Calculated properties

Compound	Space group	System	Method	Remark	Result	experiment
Bi4TeSe5	Cm, monoclinic	-	PET-MAD-S 1.6+D3(BJ) (machine-learned potential)	-	lowest ω_opt(Γ) (< 0 if imaginary) 38.10 cm^-1	-
Hg3Se2Te	P3m1	-	PET-OMat-S (machine-learned potential)	-	Hill shear modulus 13.57 GPa; Hill Young's modulus EH 36.31 GPa; elastic stiffness constant C11 60.52 GPa; elastic stiffness constant C12 27.37 GPa; elastic stiffness constant C13 23.92 GPa; elastic stiffness constant C33 64.91 GPa	-
Sb2S2Te	R-3m, rhombohedral	-	rev-vdW-DF2	-	formation enthalpy -0.22 eV/atom	-
MoWTa2N4	P3m1, trigonal	-	PET-OMAD-S (machine-learned potential)	-	lowest ω_opt(Γ) (< 0 if imaginary) 90.39 cm^-1	-
VTi3CN3	R3m, rhombohedral	-	PBEsol	-	computed band gap Eg 0.00 eV	-
WRb3O3F3	R3, rhombohedral	sheared by +1.5% between the [1-100] and [11-20] axes	r2SCAN	-	total (electronic + ionic) dielectric constant 7.2	-
In3BN2P2	P-4m2, tetragonal	-	r2SCAN	-	formation enthalpy -0.05 eV/atom	-
ZnCd2Mg3Te6	P3m1, trigonal	-	PBEsol	-	mean atomic volume 32.7 Å³/atom	-
CuPtF6	R-3	+2% uniaxial strain along [0001]	r2SCAN	-	lowest ω_opt(Γ) (< 0 if imaginary) -1112 cm^-1	-
NiCoPd10	I4/mmm, tetragonal	-	PET-OMat-S (machine-learned potential)	-	elastic stiffness constant C44 78.48 GPa; Poisson's ratio from the Hill-averaged bulk and shear moduli 0.347; longitudinal sound speed in the polycrystalline material 4.563 km s⁻¹; speed of sound (shear waves, polycrystal) 2.210 km s⁻¹; ΘD (elastic) 302.4 K	-
CuRh2Ir2	Cm, monoclinic	at 20 GPa	r2SCAN	-	mean atomic volume 12.8 Å³/atom	-
Cu3FeC6N6	P-31m, trigonal	-	PET-OMat-S (machine-learned potential)	doubtful: it relaxed to a cell whose proportions differ from the given one's by over 8%; without LO-TO splitting	highest phonon wavenumber at q = 0 (without LO–TO splitting) 2153 cm^-1	-
Zn2HgCdS4	P-42m, tetragonal	-	r2SCAN	-	a-axis lattice constant 5.595 Å; length of lattice vector c 5.732 Å; D_calc 5.293 g/cm3; average distance from each atom to its closest neighbor 2.399 Å	-
Ir3PtGa4	P4/mmm	-	r2SCAN	-	mean atomic volume 14.1 Å³/atom	-
Ga2ZnPdSr	I-4m2, tetragonal	-	PET-OMAD-S (machine-learned potential)	-	formation enthalpy -0.53 eV/atom	-
SrS2	C2/c, monoclinic	-	PBEsol	doubtful	ε∞ (isotropic average) 6.151; directionally averaged long-wavelength refractive index 2.480	-
HfTiCAs	P63mc, hexagonal	-	PBEsol	without LO-TO splitting	highest phonon wavenumber at q = 0 (without LO–TO splitting) 566 cm^-1	-
SnRb2Cl6	P-3m1, trigonal	-	evGW0@r2SCAN	-	computed direct gap Eg,dir 5.736 eV	SnRb2Cl6 (Fm-3m): optical gap 4.42 eV (powder, diffuse reflectance)
CsI2	C2/m, monoclinic	sheared by +6.75% between the [010] and [100] axes	r2SCAN	-	average distance from each atom to its closest neighbor 3.345 Å; minimum first-shell coordination distance d_min of I 2.883 Å; maximum first-shell bond length around iodine 3.295 Å	-
FeNiF6	R-3	-	LAK	-	density of states within about 0.2 eV of the Fermi energy 0.485 states/eV per atom; spin polarization near the Fermi level 100 %; largest single-site spin moment (m_max) 4.005 μB	-
PbCd2O4	C2/m, monoclinic	-	r2SCAN+rVV10	doubtful	hole effective mass (harmonic mean over directions) 1.546 m₀	-
LuScInF7	Amm2	-	HSE06	-	computed direct gap Eg,dir 5.564 eV	-
SnHf2GeO8	C222, orthorhombic	-	r2SCAN	-	mean atomic volume 13.0 Å³/atom	-
WBa2O4	I4/mmm, tetragonal	-	SevenNet-l3i5 (machine-learned potential)	doubtful: it relaxed to a cell whose proportions differ from the given one's by over 8%; without LO-TO splitting	highest phonon wavenumber at q = 0 (without LO–TO splitting) 638 cm^-1	-